Calculated properties

Q: What does HSE06+D3 give for vacancy-ordered double perovskite Cs2TeBr6 (Fm-3m)?
A: The heat of formation is -1.2 eV/atom.

Q: What does r2SCANh give for Dy4GaSbS9 (Aea2)?
A: The heat of formation is -1.8 eV/atom.

Q: What does PBE+U give for infinite-layer LaNiO2?
A: The heat of formation is -2.4 eV/atom.

Task: estimate the BEEF-vdW result for Na3Si17 (Fd-3m).
Answer: heat of formation 0.0 eV/atom

Experimentally, K2Zn(CN)4 (Fd-3m) has a formation enthalpy of -100 kJ/mol (298 K).
Task: estimate the r²SCAN result for spinel-type K2Zn(CN)4.
Answer: heat of formation -0.2 eV/atom

Experimentally, MgS (Fm-3m) has a formation enthalpy of -347 kJ/mol, or -1.8 eV/atom (298 K).
Task: estimate the BLYP result for zinc blende MgS.
Answer: heat of formation -1.6 eV/atom

Task: estimate the optB88-vdW result for Tl2TeBr6 (P4/mnc).
Answer: heat of formation -0.6 eV/atom

In experiments on SrB6 (Pm-3m), the formation enthalpy is -50.4 kcal/mol (298 K).
Task: estimate the SCAN result for SrB6 (Pm-3m).
Answer: heat of formation -0.5 eV/atom

Task: estimate the revTPSS result for Ba5In4Te4S7 (Imm2).
Answer: heat of formation -1.4 eV/atom

Measurements on GdRh2 (Fd-3m) find a formation enthalpy of -196.2 kJ/mol, or -0.6778 eV/atom (powder, direct synthesis calorimetry).
Q: What does PBE give for cubic Laves phase GdRh2?
A: The heat of formation is -0.7 eV/atom.

As measured, Rb2O (Fm-3m) has a formation enthalpy of -339 kJ/mol (298 K).
Task: estimate the HSE06 result for antifluorite Rb2O (Fm-3m).
Answer: heat of formation -0.9 eV/atom

In experiments on CdCl2 (R-3m), the formation enthalpy is -392 kJ/mol (trigonal).
Q: What does optB88-vdW give for cadmium chloride (CdCl2) (R-3m)?
A: The heat of formation is -1.3 eV/atom.

Task: estimate the r2SCAN0 result for silver copper sulfide (Ag3CuS2) (I41/amd).
Answer: heat of formation -0.2 eV/atom

Q: What does r2SCAN+D3 give for K3Ta2AsS11 (Cc)?
A: The heat of formation is -1.0 eV/atom.

Experimentally, CaV2O6 (C2/m) has a formation enthalpy of -2329.3 kJ/mol (single crystal, 298 K).
Q: What does revPBE+D3 give for CaV2O6 (C2/m) (remark: it relaxed far from the starting structure)?
A: The heat of formation is -2.5 eV/atom.

As measured, CoGa3 (P42/mnm) has a formation enthalpy of -118 kJ/mol (give or take 0.023, by high-temperature direct synthesis calorimetry).
Q: What does optB88-vdW give for the Co-Ga compound CoGa3 (P42/mnm)?
A: The heat of formation is -0.2 eV/atom.

Measurements on TiSi2 (Fddd) find a formation enthalpy of -170.9 kJ/mol (powder, high-temperature calorimetry).
Q: What does r²SCAN give for C54 TiSi2?
A: The heat of formation is -0.5 eV/atom.

Task: estimate the OFR2 result for alpha-ZrCr2.
Answer: heat of formation 0.0 eV/atom

Task: estimate the r2SCAN, corrected for spin-orbit coupling result for the Zr-Au compound ZrAu2 (I4/mmm).
Answer: heat of formation -0.7 eV/atom

Task: estimate the MS2 result for Rb4Ge(P2Se6)2 (Pca21).
Answer: heat of formation -0.6 eV/atom

In experiments on MnTiO3 (R-3), the formation enthalpy is -1358.5 kJ/mol, or -2.8161 eV/atom (298 K).
Q: What does vdW-DF-cx give for pyrophanite (MnTiO3)?
A: The heat of formation is -2.5 eV/atom.

Task: estimate the MS2 result for ZrSiS (P4/nmm).
Answer: heat of formation -1.3 eV/atom

Measurements on LiOH (P4/nmm) find a formation enthalpy of -484.9 kJ/mol (tetragonal, 298 K).
Task: estimate the PBEsol result for LiOH (P4/nmm).
Answer: heat of formation -1.6 eV/atom

Q: What does HSEsol give for cubic BaSnO3?
A: The heat of formation is -2.4 eV/atom.

When RbI (Fm-3m) is measured, the formation enthalpy is -80.6 kcal/mol (single crystal, 298 K).
Q: What does r²SCAN give for NaCl-type RbI?
A: The heat of formation is -1.7 eV/atom.

Task: estimate the r2SCAN, corrected for spin-orbit coupling result for K2ReH9 (P-62m).
Answer: heat of formation -0.3 eV/atom

In experiments on SrWO4 (I41/a), the formation enthalpy is -1639 kJ/mol (298 K, Barin's thermochemical tables).
Task: estimate the r2SCAN+rVV10 result for scheelite SrWO4 (I41/a).
Answer: heat of formation -2.9 eV/atom

Q: What does r2SCAN+rVV10 give for GdAgGe (P-62m)?
A: The heat of formation is -0.7 eV/atom.

Experiment gives KTaO3 (Pm-3m) a formation enthalpy of -1408 kJ/mol (perovskite, powder, calorimetry).
Task: estimate the r²SCAN result for potassium tantalum oxide (KTaO3) (Pm-3m).
Answer: heat of formation -2.9 eV/atom

Q: What does PBE+U give for KV2O4(IO3)3 (Ima2)?
A: The heat of formation is -1.4 eV/atom.

Experiment gives CaTiO3 (orthorhombic perovskite, Pnma) a formation enthalpy of -1660.6 kJ/mol (298 K).
Q: What does BEEF-vdW give for cubic CaTiO3?
A: The heat of formation is -3.1 eV/atom.

Q: What does revPBE give for Ba2CuTeO6 (C2/m) (remark: it relaxed far from the starting structure)?
A: The heat of formation is -1.6 eV/atom.